DFT results

PET-OMAD-S (machine-learned potential) predicts that InGa2As3 (#119) (ε_biax = +2.4% in the (001) plane, all other strains zero) (remark: without LO-TO splitting) has a highest phonon wavenumber at q = 0 (without LO–TO splitting) of 232 cm⁻¹.
GFN1-xTB (tight binding) gives Sn2Ge3Si3 (#156) (under an applied pressure of 4 GPa) (remark: without LO-TO splitting) a highest phonon wavenumber at q = 0 (without LO–TO splitting) of 469 cm⁻¹.
PBE predicts that Ba2ZnSeO6 (#225) (cell parameters taken from Ba2ZnTeO6) (remark: without LO-TO splitting) has a highest phonon wavenumber at q = 0 (without LO–TO splitting) of 534 cm⁻¹.
GFN1-xTB (tight binding) gives ε-CoSi (ε_biax = +0.5% in the (001) plane) (remark: without LO-TO splitting) a highest phonon wavenumber at q = 0 (without LO–TO splitting) of 408 cm⁻¹. As measured, unstrained CoSi (B20 cubic, P213) has a highest zone-centre phonon of 423.4 cm⁻¹ (single crystal, 40 K, inelastic neutron scattering).
PET-MAD-S 1.6 (machine-learned potential) predicts that Ga3Al2P2Sb3 (#44) (remark: without LO-TO splitting) has a highest phonon wavenumber at q = 0 (without LO–TO splitting) of 420 cm⁻¹.
MACE-MPA-0 (machine-learned potential) gives KScTi2O6 (#123) (remark: without LO-TO splitting) a highest phonon wavenumber at q = 0 (without LO–TO splitting) of 808 cm⁻¹.
GFN1-xTB (tight binding) gives Si2GeN4 (P21/m) (+2% uniaxial strain along [010], other dimensions held) (remark: without LO-TO splitting) a highest phonon wavenumber at q = 0 (without LO–TO splitting) of 841 cm⁻¹.
PBE gives a 2D slab of FeTaSe4 (remark: without LO-TO splitting) a highest phonon wavenumber at q = 0 (without LO–TO splitting) of 307 cm⁻¹.
MACE-MPA-0 (machine-learned potential) gives HfZrO4 (#109) (remark: without LO-TO splitting) a highest phonon wavenumber at q = 0 (without LO–TO splitting) of 736 cm⁻¹.
Tersoff (force field) gives SiGe (#156) (ε_biax = -1% in the (10-10) plane) (remark: without LO-TO splitting) a highest phonon wavenumber at q = 0 (without LO–TO splitting) of 516 cm⁻¹. When Si0.5Ge0.5 (diamond-type random alloy, Fd-3m) is measured, the highest zone-centre phonon is 490 cm⁻¹ (film, 300 K, Raman scattering).
vdW-DF gives θ-TaN (uniaxial strain ∥ [1-100]: +0.8%) (remark: without LO-TO splitting) a highest phonon wavenumber at q = 0 (without LO–TO splitting) of 515 cm⁻¹.
PET-OMAD-S (machine-learned potential) gives Sn2Ge3SiN8 (#8) (ε_biax = +1.5% in the (001) plane, all other strains zero) (remark: without LO-TO splitting) a highest phonon wavenumber at q = 0 (without LO–TO splitting) of 828 cm⁻¹.
EAM (force field) gives Cu2AuAl (Fm-3m) (at 2.5 GPa) (remark: without LO-TO splitting) a highest phonon wavenumber at q = 0 (without LO–TO splitting) of 253 cm⁻¹.
PBEsol gives NiSi2 (#225) (under an applied pressure of 1.5 GPa) (remark: without LO-TO splitting) a highest phonon wavenumber at q = 0 (without LO–TO splitting) of 341 cm⁻¹.
PET-OMat-S (machine-learned potential) predicts that InGaPAs (#156) (uniaxial strain ∥ [0001]: -3%) (remark: without LO-TO splitting) has a highest phonon wavenumber at q = 0 (without LO–TO splitting) of 339 cm⁻¹.
PBE gives Mn3Ga (Pm-3n) (remark: not the ground state; without LO-TO splitting) a highest phonon wavenumber at q = 0 (without LO–TO splitting) of 300 cm⁻¹.
PBE predicts that BaAg2Se2 (#139) (ε_biax = +2% in the (001) plane) (remark: without LO-TO splitting) has a highest phonon wavenumber at q = 0 (without LO–TO splitting) of 151 cm⁻¹.
PET-MAD-S 1.6 (machine-learned potential) predicts that CdS (#186) (cell parameters taken from CdSe) (remark: without LO-TO splitting) has a highest phonon wavenumber at q = 0 (without LO–TO splitting) of 245 cm⁻¹. When CdS (F-43m) is measured, the highest zone-centre phonon is 246 cm⁻¹ (film, 4.1 nm, 100 K, in situ resonant Raman).
rigid-ion Morse (force field) predicts that BaAl2ZrO6 (P4/mmm) (remark: without LO-TO splitting) has a highest phonon wavenumber at q = 0 (without LO–TO splitting) of 883 cm⁻¹.
r2SCAN predicts that Ge5SiN8 (#82) (shear strain of +2.25% between the [100] and [001] directions) (remark: without LO-TO splitting) has a highest phonon wavenumber at q = 0 (without LO–TO splitting) of 890 cm⁻¹.
RPBE gives alpha-LiAlO2 (remark: without LO-TO splitting) a highest phonon wavenumber at q = 0 (without LO–TO splitting) of 695 cm⁻¹.
GFN1-xTB (tight binding) predicts that Ga2AlAs3 (#44) (ε_biax = -2% in the (001) plane) (remark: without LO-TO splitting) has a highest phonon wavenumber at q = 0 (without LO–TO splitting) of 340 cm⁻¹.
GFN1-xTB (tight binding) predicts that a 2D slab of TiSe2 (strained -1.5% along both in-plane axes) (remark: without LO-TO splitting) has a highest phonon wavenumber at q = 0 (without LO–TO splitting) of 259 cm⁻¹.
GFN1-xTB (tight binding) predicts that Co2NiSi6 (#139) (ε_biax = +2.4% in the (001) plane) (remark: without LO-TO splitting) has a highest phonon wavenumber at q = 0 (without LO–TO splitting) of 365 cm⁻¹.
PBE gives BaSnO2S (#123) (remark: without LO-TO splitting) a highest phonon wavenumber at q = 0 (without LO–TO splitting) of 436 cm⁻¹.
SevenNet-0 (machine-learned potential) predicts that Pb2ZrSnO6 (I4/m) (remark: without LO-TO splitting) has a highest phonon wavenumber at q = 0 (without LO–TO splitting) of 729 cm⁻¹.
PET-MAD-S 1.6 (machine-learned potential) predicts that TaWCN (Pmn21) (remark: without LO-TO splitting) has a highest phonon wavenumber at q = 0 (without LO–TO splitting) of 706 cm⁻¹.
PBEsol gives Ni2SSe (#166) (remark: without LO-TO splitting) a highest phonon wavenumber at q = 0 (without LO–TO splitting) of 273 cm⁻¹.
PET-OMat-S (machine-learned potential) gives a 2D slab of InScSTe2 (remark: without LO-TO splitting) a highest phonon wavenumber at q = 0 (without LO–TO splitting) of 266 cm⁻¹.
PW91 gives NbMnCoAl (F-43m) (-1% biaxial strain in the (001) plane) (remark: without LO-TO splitting) a highest phonon wavenumber at q = 0 (without LO–TO splitting) of 332 cm⁻¹.
MACE-MPA-0 (machine-learned potential) predicts that Ga6PAs5 (P3m1) (remark: without LO-TO splitting) has a highest phonon wavenumber at q = 0 (without LO–TO splitting) of 339 cm⁻¹.
PET-OMat-S+D3(BJ) (machine-learned potential) gives a 2D slab of BN (remark: without LO-TO splitting) a highest phonon wavenumber at q = 0 (without LO–TO splitting) of 1345 cm⁻¹.